Computed values

Ga4Se3S in P63mc was studied in rev-vdW-DF2, where its volume equals 24.2 Å³/atom. BaFeCoP2O8 in R3 was studied in DFT (r2SCAN), where its volume equals 12.1 Å³/atom. GaAl3N4 (gallium aluminum nitride) in R3m was studied in DFT (r2SCAN), where its volume equals 10.7 Å³/atom. C12F8N4S2 in C2/m was studied in r2SCAN+D3(BJ), where its volume equals 12.7 Å³/atom. C28H32CdO9 in C2 was studied in rVV10 (remark: doubtful: the cell isn't fully relaxed), where its volume equals 9.2 Å³/atom. As measured, it has a volume of 9.73 Å³/atom (295 K, diffraction). Within PBEsol+D3(BJ), ZnIn2Se4 (zinc indium selenide) in P-42m is found to have a volume of 25.3 Å³/atom. Measurements on ZnIn2Se4 (I-4) find a volume of 26.60 Å³/atom (diffraction). intermetallic PdAu in R-3m (+1.5% biaxial strain in the (11-20) plane) was studied in PET-OMAD-S (machine-learned potential), where its volume equals 15.9 Å³/atom. Cr2Ga in I4/mcm was studied in vdW-DF3-opt2, where its volume equals 12.9 Å³/atom. Within PET-OMat-S (machine-learned potential), Nb10Mo in C2/m (at 4 GPa) is found to have a volume of 17.6 Å³/atom. intermetallic MgLaYAl in P4_2/mmc was studied in DFT (r2SCAN), where its volume equals 27.2 Å³/atom. Within DFT-PBEsol, ZrPdGe (zirconium palladium germanide) in P-6m2 is found to have a volume of 16.8 Å³/atom. C3H9ISn in P21/m (at 4.5 GPa) was studied in rVV10, where its volume equals 10.3 Å³/atom. PbCu2O2 (lead copper oxide) in I4_1/amd was studied in DFT-PBEsol, where its volume equals 14.7 Å³/atom. As measured, PbCu2O2 (C2/c) has a volume of 15.08 Å³/atom (diffraction). AuSe in C2/c was studied in AM05, where its volume equals 22.1 Å³/atom. Measurements on AuSe (C2/m) find a volume of 23.02 Å³/atom (diffraction). Within rev-vdW-DF2, intermetallic AgAuNiSn in P3m1 is found to have a volume of 17.7 Å³/atom. Within DFT-PBEsol, BaCaTaNbO6 in F-43m is found to have a volume of 13.1 Å³/atom. intermetallic FeCo5Ga4 in P4/mmm was studied in DFT-PBEsol, where its volume equals 11.4 Å³/atom. ReWCr10 in P-1 was studied in DFT-PBEsol, where its volume equals 11.9 Å³/atom. Y2Ni2CGe2 in C2/m (at 12 GPa) was studied in DFT (r2SCAN), where its volume equals 14.9 Å³/atom. Within hybrid DFT (HSE06), YGe3 in Cmcm is found to have a volume of 20.5 Å³/atom. Ti2RuNi2Si5 (titanium ruthenium nickel silicide) in P4mm was studied in SevenNet-l3i5 (machine-learned potential), where its volume equals 13.1 Å³/atom. Within PET-MAD-S 1.6 (machine-learned potential), intermetallic MgHfNi4 in F-43m (-1.2% biaxial strain in the (001) plane) is found to have a volume of 12.7 Å³/atom. NaTiSe4 in P21/c (+2% biaxial strain in the (010) plane) was studied in r2SCAN+D3(BJ), where its volume equals 24.3 Å³/atom. Measurements on unstrained NaTiSe4 (P21/c) find a volume of 23.86 Å³/atom (diffraction). Ca2Ir4ZnGe3 (calcium iridium zinc germanide) in P-4m2 was studied in hybrid DFT (HSE06), where its volume equals 17.8 Å³/atom. Within DFT (r2SCAN), HgIn2PbI3Cl in P1 (Cm order with 42% unlike pairs) is found to have a volume of 36.3 Å³/atom. YCu2O4 (yttrium copper oxide) in I4_1/a (-1.5% biaxial strain in the (001) plane) was studied in DFT (r2SCAN), where its volume equals 10.6 Å³/atom. Within r2SCAN+D3(BJ), Ga2TeS in P-3m1 (+0.8% uniaxial strain along [1-100]) is found to have a volume of 25.9 Å³/atom. Hf3ZrPd4Ge4 (hafnium zirconium palladium germanide) in Cm (+0.5% uniaxial strain along [100]) was studied in DFT (r2SCAN), where its volume equals 17.6 Å³/atom. cubic Mn3Ga in Fm-3m (+1% biaxial strain in the (111) plane) was studied in DFT-PBEsol, where its volume equals 11.8 Å³/atom. Within PBEsol+D3(BJ), RbK5P2 (rubidium potassium phosphide) in P3m1 is found to have a volume of 32.5 Å³/atom. Within DFT (LDA), Cs2U2O7 (cesium diuranate) in C2/m (+2.25% biaxial strain in the (001) plane) is found to have a volume of 19.0 Å³/atom. CsRb3P2Br10 in Pmm2 (at 0.5 GPa) was studied in r2SCAN+D3(BJ), where its volume equals 34.2 Å³/atom.